We ran HSE06@PBE on CdZnF4 (Cmmm) (-2% uniaxial strain along [100]) and found that its computed direct band gap is 5.341 eV.

We ran r²SCAN+rVV10 on Li6SiWTe8 (P-42m) (-1.6% biaxial strain in the (001) plane) and found that its strain-induced change in total energy is 1.106 meV/atom and its average in-plane normal stress (+ tensile, − compressive) is -0.347 GPa.

Measurements on unstrained MnAs (hexagonal NiAs-type, P63/mmc) find a saturation moment per atom of 1.7 μB (single crystal, 0 K, magnetization). When MnAs (manganese arsenide) (P6_3/mmc, hexagonal) (cell parameters taken from MnSb) is calculated with DFT (r2SCAN), the net magnetization is 2.00 Bohr magnetons per atom.

When Sn3ZrSe8 (P-3m1, trigonal) (cell parameters taken from Sn3GeSe8) is calculated with PBE+D3(BJ), the computed direct band gap is 0.691 eV.

In the lab, SiC (6H, P63mc) shows a density of 3.218 g/cm³ (300 K, X-ray powder diffraction). When SiC (Imm2) is calculated with DFT-PBE, the crystallographic density D_x is 3.094 g/cc, the avg. NN distance r_NN is 1.817 angstrom, the cell length a is 2.917 angstrom, the b is 3.115 angstrom, the length of lattice vector c is 14.21 angstrom and the mean distance between the carbon site and the 4 closest atoms is 1.827 angstrom.

We ran DFT-PBE on CoNi7Al8 (Pmmm) (+1% biaxial strain in the (001) plane) and found that its mean atomic volume is 12.1 Å^3/atom.

We ran MACE-MPA-0 (machine-learned potential) on TiTaC2 (P4/mmm, tetragonal) (+1% strain applied along the [100] axis) and found that its mean atomic volume is 10.7 Å^3/atom.

When Janus SnSSe is calculated with DFT (LDA), the mean atomic volume is 23.0 Å^3/atom.

When ordered In0.5Al0.5YN2 (P3m1, trigonal) (P3m1 site ordering, fraction of unlike pairs = 30%) is calculated with MACE-MPA-0 (machine-learned potential), the E_form is -0.96 eV per atom.

When MnZnAl4Te8 (C2, monoclinic) is calculated with DFT-PBEsol, the hole effective mass (harmonic mean over directions) is 0.309 m_e and the maximum atom-resolved spin moment is 4.091 Bohr magnetons.

We ran GFN1-xTB (tight binding) on a two-dimensional structure of NbWS4 (in-plane ε_xx = ε_yy = +3.6%) and found that its density of states N(E) averaged over approximately E_F ± 0.2 eV is 0.932 states/eV per atom, its strain-induced change in total energy is 23.81 meV/atom and its mean in-plane 2D stress (positive = tensile) is 3.082 N/m.

We ran DFT-PBEsol on Co2PSb (P-6m2) and found that its E_form is -0.31 eV per atom.

When ordered Sn0.25Ge0.5Si0.25O2 (C2/m, monoclinic) (+1% strain applied along the [001] axis) is calculated with DFT-PBEsol, the conduction-band effective mass is 0.26 m_e.

Experimentally, unstrained BaZr0.5Sn0.5O3 (alloy, Pm-3m) has a band gap of 4.2 eV (UV-vis diffuse reflectance at room temperature). When Ba2ZrSnO6 (P4/mmm, tetragonal) (under biaxial strain of +1.5% in the (100) plane) is calculated with HSE06@PBE, the computed direct band gap is 3.971 eV.

When WGa4 (Immm, orthorhombic) is calculated with DFT-PBE, the crystallographic density D_x is 8.666 g/cc, the avg. NN distance r_NN is 2.484 angstrom, the cell length a is 4.005 angstrom, the b is 5.941 angstrom, the length of lattice vector c is 7.453 angstrom and the mean distance between the tungsten site and the 12 closest atoms is 2.861 angstrom.

We ran GLLB-SC on K2AgBi (Cmcm, orthorhombic) (remark: doubtful) and found that its hole effective mass (harmonic mean over directions) is 1.694 m_e.

When InGa2As3 (Cmc2_1, orthorhombic) is calculated with SevenNet-l3i5 (machine-learned potential), the mean atomic volume is 25.7 Å^3/atom.

When Sn (alpha (diamond cubic), Fd-3m) is measured, the highest zone-centre phonon is 196.7 cm⁻¹ (film, 300 K, Raman mapping). We ran DFT-PBE on gray tin (tin) (remark: without LO-TO splitting) and found that its top zone-centre optical mode is 174 cm^-1.

We ran HSEsol on HfSnSe4 (P-3m1, trigonal) and found that its computed band gap is 0.85 eV.

When CaAl2ZrO6 (R32) (at 4.5 GPa) is calculated with DFT-PBE, the computed band gap is 3.78 eV.

When antifluorite disodium oxide (sheared by +4.5% between the [001] and [110] axes) is calculated with optB88-vdW, the conduction-band effective mass is 0.33 m_e.

We ran MACE-MPA-0 (machine-learned potential) on CdInGaO4 (Imma, orthorhombic) and found that its E_form is -1.68 eV per atom.

When ordered CaCl1.5Br0.5 (P-6m2, hexagonal) is calculated with PET-OMAD-S+D3(BJ) (machine-learned potential), the E_form is -2.28 eV per atom.

We ran DFT-PBE on Pr2Pd9Ni12Ge6 (Fm-3m, cubic) and found that its E_form is -0.30 eV per atom.